First-principles data

SnGeSi2P4 (I-4)
functional: GGA-PBEsol
density of states within about 0.2 eV of the Fermi level: 0.358 states/eV per atom

Pt5Ni3 (Cmm2), biaxial ε∥ = +2%, (100) plane
functional: DFT-LDA
net moment: 0.4 μB/atom

InAuSb2 (P-4m2)
functional: PBEsol+D3(BJ)
density of states within about 0.2 eV of the Fermi level: 0.469 states/eV per atom
mean Fermi velocity: 7.211 10⁵ m/s

CaMg2PBi (P3m1), +3.6% biaxial strain in the (11-20) plane
functional: PBE0@PBE
calculated smallest direct gap: 1.403 eV

HfSnO4 (Cmmm), biaxial ε∥ = +3%, (001) plane
functional: DFT-LDA
lowest optical phonon at the zone centre (negative if imaginary): 120.0 cm⁻¹
mean electronic relative permittivity: 4.618

PtPdSi (Amm2), +1.6% (001) biaxial strain, out-of-plane dimension fixed
functional: DFT-LDA
density of states within about 0.2 eV of the Fermi level: 0.226 states/eV per atom

In2PAs (P-4m2), +1% (001) biaxial strain, out-of-plane dimension fixed
functional: SCAN
calculated smallest direct gap: 0.343 eV

NbPtSe2Te2 (P2/m), same cell size and shape as VPtSe2Te2
functional: r²SCAN+rVV10
calculated band gap: 0.0 eV

PtPdFe2 (C2/m)
functional: LAK
net moment: 1.7 μB/atom

Pb2Zn2SeTe3 (Pmmm)
functional: GGA-PBEsol
volume: 27 Å³/atom

MnP-type NiSi (Pnma), -0.5% biaxial strain in the (100) plane
functional: GGA-PBE
lattice constant a: 5.211 Å
lattice constant b: 3.334 Å
lattice constant c: 5.595 Å
density: 5.931 g/cm³
mean distance to the nearest neighbour: 2.286 Å
shortest distance from Ni to its first shell of neighbours: 2.286 Å
experiment: NiSi (Pnma): a = 5.15, b = 3.35, c = 5.6 Å (powder, X-ray diffraction, on the paper's own axes); unstrained NiSi (B31 (MnP type), Pnma): density 5.86 g/cm³

rhombohedral LaAlO3 (R-3c), +3% (11-20) biaxial strain, out-of-plane dimension fixed
functional: GGA-PBEsol
static permittivity: 36
experiment: unstrained LaAlO3 (R-3c): static permittivity 23.4 (single crystal, microwave)

Pb7S2Se5 (Immm)
functional: GGA-PBE
volume: 29 Å³/atom

MgZnTe2 (P-4m2)
functional: GGA-PBE
remark: without LO-TO splitting
top optical phonon: 263 cm-1

Sn3V2S2Se8 (P3m1)
functional: PBE+D3(BJ)
volume: 22 Å³/atom

Mn15Co (Pm-3m)
functional: PET-OMat-S (machine-learned potential)
remark: without LO-TO splitting
top optical phonon: 275 cm-1

MgZnO2 (R3m)
functional: GGA-PBE
calculated smallest direct gap: 1.585 eV
experiment: MgZnO2 (alloy, P63mc): band gap 4.5 eV (film)

TaVS5 (I4mm), 2 GPa
functional: GGA-PBEsol
change in volume: -3.547 %

InAl4N5 (R-3m), -1.5% biaxial strain in the (0001) plane
functional: SevenNet-l3i5 (machine-learned potential)
energy relative to the unstrained cell: 7.813 meV/atom
mean in-plane stress, positive in tension: -9.200 GPa

CsRbLi4Br6 (C2/m)
functional: GGA-PBE
energy of formation: -1.7 eV/atom

CdZn4S4Te (R3m), -2% biaxial strain in the (0001) plane
functional: PET-OMAD-S (machine-learned potential)
volume: 21 Å³/atom

BaAg2S2 (P-3m1), +3% (10-10) biaxial strain, out-of-plane dimension fixed
functional: GGA-PBEsol
calculated band gap: 0.7 eV

β-tin Ge (I4_1/amd)
functional: PET-OMat-S (machine-learned potential)
elastic Debye temperature: 341.4 K
experiment: Ge (3-layer polytype, Fd-3m): Debye temperature 360 K (calorimetric, fitted where Cm = half of 3R)

CaSO4 (F-43m), [111] axis strained uniaxially by -2%
functional: GGA-PBE
volume: 26 Å³/atom
experiment: unstrained CaSO4 (Cmcm): volume 12.73 Å³/atom (diffraction)

NiPS3 (C2/m), biaxial ε∥ = +2%, (001) plane
functional: PET-OMat-S+D3(BJ) (machine-learned potential)
volume: 18 Å³/atom

WMoCSi (P3m1)
functional: DFT-LDA
density of states within about 0.2 eV of the Fermi level: 0.344 states/eV per atom
mean Fermi velocity: 4.497 10⁵ m/s

GeO2 (C222_1)
functional: SevenNet-0 (machine-learned potential)
energy of formation: -1.6 eV/atom
experiment: GeO2 (phase not stated): formation enthalpy -580 kJ/mol (298 K)

ZnNiTi2O6 (R3)
functional: PET-OMat-S (machine-learned potential)
remark: without LO-TO splitting
top optical phonon: 676 cm-1

MgZnSn2O6 (R3), biaxial ε∥ = -1.2%, (0001) plane
functional: GGA-PBEsol
strain normal to the (0001) plane: 1.048 %

CaOsO2Se (P4/mmm), same cell size and shape as CaOsO2S
functional: GGA-PBE
mean distance to the nearest neighbour: 2.228 Å
mean distance from the Se site to its 6 nearest neighbours: 2.697 Å

Zr3VO8 (Pm-3m), at 8 GPa
functional: r2SCAN meta-GGA
density of states within about 0.4 eV of the Fermi level: 0.214 states/eV per atom
spin polarisation near the Fermi level: 98.59 %
largest spin moment on one atom: 0.966 μB

GaBi5 (P-62m)
functional: GGA-PBEsol
volume: 29 Å³/atom